Simulation summary

- C26H17F2NO4 [P-1, No. 2]: DFT (LDA) (remark: doubtful: it includes the strain energy of another functional's geometry) formation energy -0.3 eV per atom
- perovskite KZnF3 [Pm-3m], +2.4% biaxial strain in the (110) plane: PET-OMat-S (machine-learned potential) volume 14 Å³ per atom [experimental value: unstrained KZnF3 (Pm-3m): volume 13.29 Å³/atom (diffraction)]
- Ag6AsPS8 [Pm, No. 6]: PBE0 computed smallest direct gap 2.535 eV
- PbSn2Se3 [Immm, No. 71], under biaxial strain of +2.25% in the (001) plane: PET-OMat-S (machine-learned potential) volume 29 Å³ per atom
- Ti2FeIrCo2Al2 [P-4m2, No. 115]: DFT-PBEsol lattice constant a 4.122 Å, lattice constant c 5.877 Å, density 8.575 g/cm³, mean distance to the nearest neighbour 2.509 Å
- Ca2ScMoO6 [C2/m]: DFT-PBEsol (remark: doubtful) spin polarisation near the Fermi level 13.76 %, largest spin moment on one atom 0.175 μB
- ZrFe2Sn [Fm-3m], on the lattice of ZrRu2Sn: DFT-PBEsol density of states within about 0.2 eV of the Fermi level 1.575 states/eV per atom, mean Fermi velocity 1.831 10⁵ m/s, spin polarisation near the Fermi level -52.33 %, largest spin moment on one atom 1.682 μB
- YScTi2V2Ir4 [C222], -1.5% biaxial strain in the (001) plane: DFT-HSE06 computed band gap 0.0 eV
- MoWIr2Co4 [Amm2, No. 38]: DFT-r2SCAN computed band gap 0.0 eV
- Ti4SeTe7 [Pm]: DFT (LDA) (remark: doubtful: it includes the strain energy of another functional's geometry) formation energy -0.6 eV per atom
- In4BP5 [R3m, No. 160]: optB88-vdW density of states within about 0.2 eV of the Fermi level 0.033 states/eV per atom
- Ta2W5 [C2/m, No. 12], under biaxial strain of +1% in the (001) plane: DFT-PBEsol volume 16 Å³ per atom